| Crystal | Symmetry | System | Functional | Remark | Result | expt. |
|---|---|---|---|---|---|---|
| Ga$_4$ZnIr$_3$Ca$_2$ | P$\bar{4}$m2, tetragonal | - | DFT-LDA | - | density of states within about 0.4 eV of the Fermi level 0.458 states/eV per atom | - |
| HfZr2 | P6/mmm | (10-10) surface, 8.6 Å film | hybrid DFT (HSE06) | - | density of states within about 0.2 eV of the Fermi level 0.888 states/eV per atom | - |
| CaMgAsO4F | C2/c | P substituting for O (3-fold site), 12.5% P | M05-2X | - | computed gap between filled and empty levels 4.021 eV; net spin moment of the cell 1 μB; largest spin moment on one atom 0.391 μB | - |
| Hf$_2$ScN$_3$ | P$\bar{3}$m1, trigonal | (10$\bar{1}$0) face, 11.0 Å thick film | DFT (r2SCAN) | - | surface energy 3.08 J/m2 | - |
| ordered Si$_{0.5}$Ge$_{0.25}$Sn$_{0.25}$ | I2$_1$2$_1$2$_1$, orthorhombic | Pb$_{\mathrm{Si}}$ defect (next to 2 Ge and 2 Si), 1 in every 16 substituted | hybrid DFT (HSE06) | - | substitution energy 0.67 eV | - |
| NaHg2GaO4 | I-42m | - | DFT (r2SCAN) | - | formation energy -1.14 eV/atom | - |
| CrLiGe$_2$O$_6$ | C2/c, monoclinic | - | PET-OMat-S (machine-learned potential) | - | volume 11.7 Å³/atom | CrLiGe2O6 (P21/c): volume = 10.79 Å³/atom (295 K, diffraction) |
| Ir$_2$NbTiCa | I$\bar{4}$m2, tetragonal | - | DFT-LDA | - | density of states within about 0.4 eV of the Fermi level 0.653 states/eV per atom | - |
| SnPbCa$_2$O$_6$ | P2$_1$/c, monoclinic | (010) face, 11.6 Å thick film | DFT (PBEsol) | - | electron affinity 5.23 eV | - |
| AgSrTeF | P4/nmm, tetragonal | (100) face, 4.3 Å thick film | DFT (r2SCAN) | - | electron affinity 2.86 eV | - |
| BaPtGe3 | I4mm | Pd substituting for Pt, 1 in 5 | DFT (PBEsol) | - | density of states within about 0.4 eV of the Fermi level 0.335 states/eV per atom | - |
| ZrIr7 | Fm-3m | neutral Ir vacancy (next to 10 Ir and 2 Zr), 32-atom cell | DFT (r2SCAN) | - | mean outward shift of the defect site's first shell of neighbours -0.017 Å; largest shift of a host atom 0.134 Å | - |
| Re2SSe3 | P-1 | phosphorus on the selenium site (P_{Se}) (site 2 of 3), 1 in every 18 substituted | RS-DDH | - | computed widest gap near the Fermi level 0.782 eV; computed gap between filled and empty levels 0.782 eV; net spin moment of the cell 1 μB; largest spin moment on one atom 0.270 μB | - |
| Sn3Si7 | Imm2 | - | DFT (r2SCAN) | - | lattice constant a 4.051 Å; lattice constant b 4.087 Å; lattice constant c 29.09 Å | - |
| ordered Cd$_{0.5}$Hg$_{0.5}$S$_{0.25}$Se$_{0.75}$ | P3m1, trigonal | (11$\bar{2}$0) face, 4.3 Å thick film | HISS | - | computed band gap 2.92 eV | - |
| Cu$_2$AgAu$_2$Pd$_2$ | C2/m, monoclinic | (001) face, 5.9 Å thick film | hybrid DFT (HSE06) | doubtful | density of states within about 0.2 eV of the Fermi level 0.212 states/eV per atom | - |